Computed values

Within r²SCAN+U, AlCrF6 [Fm-3m] is found to have a largest atomic magnetic moment of 2.40 Bohr magnetons, a μ_0M_s of 0.00 T and a magnetic energy difference ΔE = E_other − EFM (lowest-energy other order) of -1 meV per magnetic atom. Within r²SCAN, FeSc2 [P-1] (remark: the magnetic order is undecided) is found to have a largest atomic magnetic moment of 2.31 Bohr magnetons, a μ_0M_s of 0.00 T, a spin polarization ratio at the Fermi energy (absolute value) of 0.00 % and a magnetic energy difference ΔE = E_other − EFM (lowest-energy other order) of -4 meV per magnetic atom. Within r²SCAN, ZnNi2O5 [C2/m] (remark: the magnetic order is undecided) is found to have a largest atomic magnetic moment of 1.18 Bohr magnetons, a μ_0M_s of 0.27 T, a spin polarization ratio at the Fermi energy (absolute value) of 100 % and a magnetic energy difference ΔE = E_other − EFM (lowest-energy other order) of 4 meV per magnetic atom. Ni was studied in r²SCAN, where its largest atomic magnetic moment equals 0.81 Bohr magnetons, its μ_0M_s equals 0.82 T and its spin polarization ratio at the Fermi energy (absolute value) equals 76 %. In experiments on it, the ordered moment is 0.62 μB (for Ni, neutron scattering) and the saturation magnetisation is 0.63 T (0 K). Within r²SCAN, ULaN2 [R-3m] is found to have a largest atomic magnetic moment of 1.25 Bohr magnetons, a μ_0M_s of 0.00 T, a spin polarization ratio at the Fermi energy (absolute value) of 0.00 % and a magnetic energy difference ΔE = E_other − EFM (lowest-energy other order) of -19 meV per magnetic atom. Within r²SCAN, TiHg [P4/mmm] is found to have a largest atomic magnetic moment of 1.00 Bohr magnetons, a μ_0M_s of 0.00 T, a spin polarization ratio at the Fermi energy (absolute value) of 0.00 % and a magnetic energy difference ΔE = E_other − EFM (lowest-energy other order) of -6 meV per magnetic atom. Within r²SCAN, ZnCo7 [P-6m2] is found to have a largest atomic magnetic moment of 1.90 Bohr magnetons, a μ_0M_s of 1.63 T, a spin polarization ratio at the Fermi energy (absolute value) of 54 % and a magnetic energy difference ΔE = E_other − EFM (lowest-energy other order) of 117 meV per magnetic atom. Mn2YB6 [Immm] was studied in r²SCAN, where its largest atomic magnetic moment equals 1.96 Bohr magnetons, its μ_0M_s equals 0.00 T, its spin polarization ratio at the Fermi energy (absolute value) equals 0.00 % and its magnetic energy difference ΔE = E_other − EFM (lowest-energy other order) equals -134 meV per magnetic atom. Within r²SCAN, AgNa2F4 [P21/c] (remark: the magnetic order is undecided) is found to have a largest atomic magnetic moment of 0.56 Bohr magnetons, a μ_0M_s of 0.12 T and a magnetic energy difference ΔE = E_other − EFM (lowest-energy other order) of -1 meV per magnetic atom. Within r²SCAN, MoW4O12 [C2/m] is found to have a largest atomic magnetic moment of 0.92 Bohr magnetons, a μ_0M_s of 0.03 T, a spin polarization ratio at the Fermi energy (absolute value) of 26 % and a magnetic energy difference ΔE = E_other − EFM (lowest-energy other order) of 16 meV per magnetic atom. MoVF6 [C2/m] was studied in r²SCAN (remark: the magnetic order is undecided), where its largest atomic magnetic moment equals 1.64 Bohr magnetons and its μ_0M_s equals 0.00 T. Within r²SCAN+U, RbCrF5 [Pmc21] is found to have a largest atomic magnetic moment of 1.59 Bohr magnetons, a μ_0M_s of 0.00 T and a magnetic energy difference ΔE = E_other − EFM (lowest-energy other order) of -4 meV per magnetic atom. Li2FeC2O6 [P21/c] was studied in HSE, where its largest atomic magnetic moment equals 3.45 Bohr magnetons, its μ_0M_s equals 0.00 T and its magnetic energy difference ΔE = E_other − EFM (lowest-energy other order) equals -2 meV per magnetic atom. AlCoF5 [Immm] was studied in HSE, where its largest atomic magnetic moment equals 2.62 Bohr magnetons, its μ_0M_s equals 0.00 T and its magnetic energy difference ΔE = E_other − EFM (lowest-energy other order) equals -2 meV per magnetic atom. VSnO4 [Cmmm] was studied in r²SCAN (remark: the magnetic order is undecided), where its largest atomic magnetic moment equals 0.82 Bohr magnetons, its μ_0M_s equals 0.18 T and its magnetic energy difference ΔE = E_other − EFM (lowest-energy other order) equals 1 meV per magnetic atom. rhombohedral Fe7Th2 [R-3m] was studied in r²SCAN, where its largest atomic magnetic moment equals 2.72 Bohr magnetons, its μ_0M_s equals 1.26 T, its spin polarization ratio at the Fermi energy (absolute value) equals 43 % and its magnetic energy difference ΔE = E_other − EFM (lowest-energy other order) equals 71 meV per magnetic atom. In experiments on Fe7Th2 (Ce2Ni7 type, P63/mmc), the saturation moment per atom is 1.07 μB (0 K). Within r²SCAN, orthorhombic CoLa2O4 is found to have a largest atomic magnetic moment of 2.38 Bohr magnetons, a μ_0M_s of 0.00 T and a magnetic energy difference ΔE = E_other − EFM (lowest-energy other order) of -101 meV per magnetic atom. When it is measured, the ordered moment is 2.9 μB (for Co). Sc3N2 [R-3m] was studied in r²SCAN, where its largest atomic magnetic moment equals 0.12 Bohr magnetons, its μ_0M_s equals 0.00 T, its spin polarization ratio at the Fermi energy (absolute value) equals 0.00 % and its magnetic energy difference ΔE = E_other − EFM (lowest-energy other order) equals -36.6 meV per magnetic atom. Within r²SCAN, CrAlCa2O5 [Ima2] is found to have a largest atomic magnetic moment of 2.31 Bohr magnetons, a μ_0M_s of 0.00 T and a magnetic energy difference ΔE = E_other − EFM (lowest-energy other order) of -103 meV per magnetic atom. Within r²SCAN, C1b PtMnSb is found to have a largest atomic magnetic moment of 4.12 Bohr magnetons, a μ_0M_s of 0.81 T, a spin polarization ratio at the Fermi energy (absolute value) of 43 % and a magnetic energy difference ΔE = E_other − EFM (lowest-energy other order) of 125 meV per magnetic atom. As measured, PtMnSb (F-43m) has an ordered moment of 4.02 μB (for Mn, XMCD sum rules) and a saturation magnetisation of 0.691 T (bulk value, approximate). Within r²SCAN, Cu6Nd2Ba4O13 [Pmmm] (remark: 4f moments left out) is found to have a largest atomic magnetic moment of 0.49 Bohr magnetons, a μ_0M_s of 0.00 T, a spin polarization ratio at the Fermi energy (absolute value) of 0.00 % and a magnetic energy difference ΔE = E_other − EFM (lowest-energy other order) of -46 meV per magnetic atom. antiperovskite PdCo3N was studied in r²SCAN, where its largest atomic magnetic moment equals 1.74 Bohr magnetons, its μ_0M_s equals 1.21 T, its spin polarization ratio at the Fermi energy (absolute value) equals 82 % and its magnetic energy difference ΔE = E_other − EFM (lowest-energy other order) equals 91 meV per magnetic atom. When PdCo3N (Pm-3m) is measured, the ordered moment is 1.2 μB (film, for Co, magnetometry). Within r²SCAN+U, LaMoO3 [Pnma] is found to have a largest atomic magnetic moment of 1.67 Bohr magnetons, a μ_0M_s of 0.00 T and a magnetic energy difference ΔE = E_other − EFM (lowest-energy other order) of -89 meV per magnetic atom. Within r²SCAN+U, Pb3Mn3(TeO6)(PO4)2 [P321] (remark: the magnetic order is undecided) is found to have a largest atomic magnetic moment of 4.06 Bohr magnetons, a μ_0M_s of 0.17 T and a magnetic energy difference ΔE = E_other − EFM (lowest-energy other order) of -3 meV per magnetic atom.